Simulation summary

- CoLi₂Se₂ in P-4m2, #115: MACE-MPA-0 (machine-learned potential) (remark: not the ground state) volume 20 Å³/atom
- K2NiF4-type RuSr₂O₄: SevenNet-l3i5 (machine-learned potential) volume 14 Å³/atom; vs observed: volume = 13.63 Å³/atom (295 K, diffraction)
- Fe₄Co in Fmmm, #69: MEAM (force field) volume 12 Å³/atom
- D022 VPt3 in I4/mmm, -3% uniaxial strain along [110]: MEAM (force field) volume 14 Å³/atom; vs observed: unstrained VPt3 (I4/mmm): volume = 14.58 Å³/atom (diffraction)
- hexagonal-diamond Ge: GFN1-xTB (tight binding) volume 24 Å³/atom; vs observed: Ge (Fd-3m): volume = 22.63 Å³/atom (298 K, diffraction)
- HCl in I4mm, at 1 GPa: PET-MAD-S 1.6+D3(BJ) (machine-learned potential) volume 17 Å³/atom; vs observed: HCl (Cmc21) at ambient pressure: volume = 19.77 Å³/atom (diffraction)
- ordered Sr₀.₅Ca₀.₅RuO₃ in I-42m, #121: DFT (LDA) volume 11 Å³/atom
- Zn₃SnTe₄ in P4/mmm, #123, under an applied pressure of 1 GPa: DFT (r2SCAN) volume 25 Å³/atom
- Li₂CSe₃ in P6₃/mcm, #193: AM05 volume 19 Å³/atom
- B2 AlNi in Pm-3m, #221, -1% uniaxial deformation along [111]: DFT (PBEsol) volume 12 Å³/atom; vs observed: unstrained AlNi (Pm-3m): volume = 11.96 Å³/atom (diffraction)
- CuInBr₃ in P2₁/c, #14: DFT (LDA) volume 24 Å³/atom
- Sc4GaN5 in R-3m: MACE-MPA-0+D3(BJ) (machine-learned potential) volume 11 Å³/atom
- GeBiSbTe₄ in P2, #3, ε_biax = +1.2% in the (001) plane: SevenNet-l3i5 (machine-learned potential) volume 34 Å³/atom
- Al₇Co₄Ir in Pmmm, #47: SevenNet-l3i5 (machine-learned potential) volume 15 Å³/atom
- VTaO₅ in P2₁/m, #11, ε_biax = -2% in the (100) plane: DFT (PBE) volume 13 Å³/atom; vs observed: unstrained VTaO5 (Pnma): volume = 16.19 Å³/atom (diffraction)
- TiLa₂MgO₆ in P4/mmm, #123: DFT (r2SCAN) volume 12 Å³/atom; vs observed: TiLa2MgO6 (P21/c): volume = 12.10 Å³/atom (diffraction)
- ordered Sn₀.₂Si₀.₈C in I-4m2, #119: PET-OMat-S (machine-learned potential) volume 12 Å³/atom
- ordered InAl₀.₅Ga₀.₅NAs in Fmm2, #42: DFT (PBEsol) volume 18 Å³/atom
- Cs2BaSnBr5Cl in Amm2: MACE-MPA-0 (machine-learned potential) volume 46 Å³/atom
- PdCoSi4 in P4/mmm: DFT (PBEsol) volume 14 Å³/atom
- GeZrO₃ in Amm2, #38, under an applied pressure of 1.5 GPa: MACE-MPA-0 (machine-learned potential) volume 15 Å³/atom
- Ru in Fm-3m, #225: DFT (PBEsol) volume 13 Å³/atom; vs observed: Ru (P63/mmc): volume = 13.57 Å³/atom (diffraction)
- Al5P4As in I-4: DFT (PBE) volume 21 Å³/atom
- CoNiSi2 in Pmn21: PET-OMat-S (machine-learned potential) volume 12 Å³/atom
- AlZnRe₂Mo₂ in Cm, #8, ε_biax = +3.6% in the (100) plane: PET-OMAD-S (machine-learned potential) volume 15 Å³/atom
- KTaO3 in Pm-3m: DFT (PBE) volume 13 Å³/atom; vs observed: volume = 12.69 Å³/atom (298 K, diffraction)
- ordered Sn₀.₅Ge₀.₅ in P6₃/mmc, #194: DFT (PBEsol) (remark: doubtful: it relaxed to a cell whose proportions differ from the given one's by over 8%) volume 25 Å³/atom
- GaAlSb2 in P3m1, +1% biaxial strain in the (11-20) plane: MACE-MPA-0 (machine-learned potential) volume 30 Å³/atom
- Cd₂SeSO₈ in Amm2, #38: DFT (PBE) volume 15 Å³/atom
- InSc₂N₃ in C2/m, #12: PET-MAD-S 1.6 (machine-learned potential) volume 12 Å³/atom
- TiSnS4 in I-4m2: DFT (PBE) volume 24 Å³/atom
- Ga₂Sn₂Te₅ in P-3m1, #164: rVV10 volume 31 Å³/atom